- PtZrSb (Pnma): PET-OMat-S (machine-learned potential) E_form -0.75 eV atom⁻¹
- PbBa3S4 (P4/mmm): mBJ calculated direct band gap 2.223 eV
- Co5V4Nb (P4/mmm), with the lattice vectors of NbV4Rh5: BEEF-vdW DOS near E_F (about ±0.2 eV) 1.507 states/eV per atom
- Cu2HgSnSTe3 (Cm), +2% uniaxial strain along [010]: DFT (r2SCAN) DOS near E_F (about ±0.2 eV) 0.042 states/eV per atom, energy relative to the unstrained structure 1.926 meV/atom, uniaxial stress (tension positive) 1.160 GPa
- AlNi6Fe5 (Immm), uniaxial strain ε = +1.5% along [001]: DFT-PBEsol unit-cell edge length a 3.506 Å, b lattice parameter 7.003 Å, unit cell dimension c 10.69 Å, theoretical density 8.329 g/cc, average nearest-neighbor distance 2.450 Å, shortest bond length from Ni to its first coordination sphere 2.434 Å
- CBr3F (Pnma), at p = 3 GPa: rVV10 (remark: without LO-TO splitting) highest optical phonon frequency at Γ 967 1/cm
- PtHfSr2O6 (C2/m): SOGGA (remark: doubtful: it includes the strain energy of another functional's geometry) E_form -2.53 eV atom⁻¹
- NiSr2H4 (I4/mmm): SevenNet-l3i5+D3(BJ) (machine-learned potential) (remark: without LO-TO splitting) highest optical phonon frequency at Γ 1831 1/cm
- GaTlTe2 (Ama2), with the lattice vectors of CsGaTe2: DFT-PBEsol reciprocal of the direction-averaged inverse hole effective mass 0.565 mₑ [experimental value: unstrained GaTlTe2 (I4/mcm): hole mass 0.73 m_e (Hall effect analysis)]
- Nb2GeO6 (C2/c): DFT (r2SCAN) mean atomic volume 12.7 Å³/atom
- MoNb2SiGe5 (C2): DFT-PBEsol E_form -0.39 eV atom⁻¹
- CoIr2W (Amm2): DFT (r2SCAN) DOS near E_F (about ±0.2 eV) 0.447 states/eV per atom, spin polarization near the Fermi level 18.44 %, Hill shear modulus 174.2 GPa, Hill Young's modulus E_H 443.4 GPa, largest single-site spin moment (m_max) 1.494 μB, ν_H 0.272
- Sc6WO12 (R-3), +2% uniaxial strain along [1-100], other dimensions held: DFT-PBEsol energy relative to the unstrained structure 3.239 meV/atom, uniaxial stress (tension positive) 5.045 GPa
- AgPt5P (P4/mmm): SCAN DOS near E_F (about ±0.2 eV) 0.745 states/eV per atom
- W2ZrS2Se4 (P3m1): r2SCAN+D3(BJ) mean atomic volume 21.5 Å³/atom
- Al5Cu4Mn (P4/mmm), biaxial ε_∥ = -0.75%, (100) plane: GAM magnetic moment 0.23 μB per atom
- Hg3RbK2Bi2 (P3m1): mBEEF (remark: doubtful: it includes the strain energy of another functional's geometry) E_form -0.27 eV atom⁻¹
- Ga2P2Se3Te3 (P2/m): DFT (LDA) E_form -0.10 eV atom⁻¹
- W5Mo4 (C2/m), biaxial ε_∥ = -2%, (001) plane: DFT-PBEsol DOS near E_F (about ±0.2 eV) 0.525 states/eV per atom, energy relative to the unstrained structure 22.84 meV/atom, mean in-plane stress (negative in compression) -11.87 GPa
- Ni3TiSiGe (P-6m2), at p = 6 GPa: DFT (r2SCAN) dilatation ΔV/V -3.232 %
- SnCuPd2 (P4/mmm), at p = 6 GPa: DFT-PBEsol DOS near E_F (about ±0.2 eV) 0.368 states/eV per atom, mean magnitude of the group velocity on the Fermi surface 7.258 10⁵ m/s
- BaCo2GaAs (Cmme), no spin: DFT (r2SCAN) DOS near E_F (about ±0.4 eV) 0.638 states/eV per atom
- Pb5Se5Te (C2/m): WC DOS near E_F (about ±0.4 eV) 0.643 states/eV per atom
- ZnGaInO4 (R3m), biaxial ε_∥ = -1.5%, (11-20) plane: DFT (r2SCAN) mean atomic volume 11.6 Å³/atom